Calculated properties

In2NAs (P-4m2) (lattice parameters set to In2NP values) was studied in HSE06, where its computed band-gap energy equals 0.00 eV.
Na3TlF6 (Fm-3m) was studied in GW (G0W0@PBEsol), where its computed band-gap energy equals 6.87 eV.
TaLaO4 (C2/m) was studied in AM05, where its computed band-gap energy equals 3.60 eV.
Within PBE+D3(BJ), ordered WSe1.75S0.25 (Cm) ((001)-plane biaxial strain: -3%, cell clamped out of plane) is found to have a computed band-gap energy of 0.65 eV.
In3GaTe2Se2 (Cm) (-1.5% uniaxial strain along [100], other dimensions held) was studied in r2SCAN+rVV10, where its computed band-gap energy equals 0.42 eV.
Within HSE06@PBE, KBiO2 (R-3m) (at 5 GPa) is found to have a computed band-gap energy of 1.93 eV.
A sheet of SnAsSe (on the lattice of GeAsSe) was studied in revPBE, where its computed band-gap energy equals 1.57 eV.
SnCdSb2 (P3m1) (+3% [0001] uniaxial strain, lateral dimensions fixed) was studied in vdW-DF-C09, where its computed band-gap energy equals 0.00 eV.
Experimentally, MoS1.5Se0.5 (alloy, P63/mmc) has an optical gap of 1.79 eV (1 layer, photoluminescence). Within HSE06@PBE, ordered MoS1.5Se0.5 (P-6m2) is found to have a computed band-gap energy of 1.23 eV.
Pt2Mn3W3 (P-6m2) (-3% (11-20) biaxial strain) was studied in PBE, where its computed band-gap energy equals 0.00 eV.
Within HSE06, a sheet of ScSbSeTe2 is found to have a computed band-gap energy of 1.58 eV.
Within HSE06@PBE, GaB5N4P2 (Cm) is found to have a computed band-gap energy of 1.68 eV.